Simulation summary

compound; space group; system; method; remark; result; observed
tetragonal Li4Cu2GeSb; P-4m2; +2.4% biaxial strain parallel to (100); MACE-MPA-0 (machine-learned potential); -; volume 15 Å³/atom; -
α-Ga2O3; R-3c; P = 3 GPa; PBEsol; -; change in volume -1.312 %; -
rhombohedral MgZn4O5; R3m; +4.5% biaxial strain parallel to (0001); rigid-ion Morse (force field); -; "energy relative to the unstrained cell 34.34 meV/atom; mean in-plane stress, positive in tension 9.976 GPa"; -
tetragonal K2LiFeH6; P4/mmm; -; PET-OMat-S (machine-learned potential); -; bulk modulus 29 GPa; -
PbSi3C3Sn; P3m1; -; rVV10; -; density of states within about 0.2 eV of the Fermi level 0.216 states/eV per atom; -
TaNbO5; C2/m; -2.4% uniaxial strain along [010]; r2SCAN; -; "longest distance from Ta to its first shell of neighbours 2.145 Å; mean transverse strain 0.475 %"; -
monoclinic CaLaPd4As4; C2/m; -; PBEsol; -; "density 7.977 g/cm³; mean distance to the nearest neighbour 2.652 Å; lattice constant a 11.13 Å; lattice constant b 4.285 Å; lattice constant c 8.554 Å; β of the conventional cell 112.6 °"; -
tetragonal Au2Ga; I4/mmm; -; PBEsol+D3(BJ); -; formation energy -0.2 eV/atom; -
HfV2Si2; Pbcm; -; PBE; -; magnetic moment 0.0 μB/atom; -
rutile-type RuO2; -; -; LDA; -; volume 10 Å³/atom; volume 10.45 Å³/atom (diffraction)
PbSrFeBiO6; F-43m; at 4 GPa; r2SCAN; -; magnetic moment 0.3 μB/atom; -
rhombohedral SnIn2Te4; R-3m; -; rev-vdW-DF2; -; "density 6.437 g/cm³; mean distance to the nearest neighbour 3.000 Å; lattice constant a 4.337 Å; lattice constant c 40.79 Å; mean distance from the In site to its 6 nearest neighbours 3.060 Å"; -
monoclinic ZrPtNi2Si4; Pm; shear strain of +1.5% between the [010] and [001] directions; optB88-vdW; -; density of states within about 0.2 eV of the Fermi level 0.394 states/eV per atom; -
Sb3GaP4; Cm; on the lattice of In3GaP4; PBEsol; -; density of states within about 0.2 eV of the Fermi level 0.411 states/eV per atom; -
AlBNSb; P-6m2; -; PBE+D3(BJ); doubtful; "elastic constant C44 15.89 GPa; Poisson's ratio (Hill average) 0.259"; -
orthorhombic CuIrAl; Pmmm; -; PBE; doubtful: it includes the strain energy of another functional's geometry; formation energy -0.3 eV/atom; -
trigonal PbTi2SiO8; P3m1; -; r2SCAN; -; theoretical band gap 2.2 eV; -
B4 MgO; -; -; r2SCAN; -; theoretical band gap 4.2 eV; MgO (phase not stated): band gap 7.8 eV (bulk value, approximate)
rhombohedral In2GaAlO6; R3; +3% biaxial strain parallel to (10-10); HSE03; -; theoretical band gap 3.2 eV; -
cubic Ba3CaCl8; Pm-3m; -; PET-MAD-S 1.6+D3(BJ) (machine-learned potential); -; "shear modulus (Hill average) 12.49 GPa; Young's modulus (Hill average) 33.68 GPa; elastic constant C11 65.73 GPa; elastic constant C12 22.76 GPa; elastic constant C44 8.54 GPa; Poisson's ratio (Hill average) 0.349"; -
tetragonal Ni3Zn2Al; P4/mmm; -; PBE; -; theoretical band gap 0.0 eV; -
monoclinic TiMoAl6; C2/m; -; WC; -; density of states within about 0.2 eV of the Fermi level 0.256 states/eV per atom; -
stishovite (SiO2); -; -; RPBE; -; volume 8 Å³/atom; volume 7.75 Å³/atom (diffraction)
trigonal TaNbSe2Te2; P3m1; -; r2SCAN+D3(BJ); -; formation energy -0.7 eV/atom; -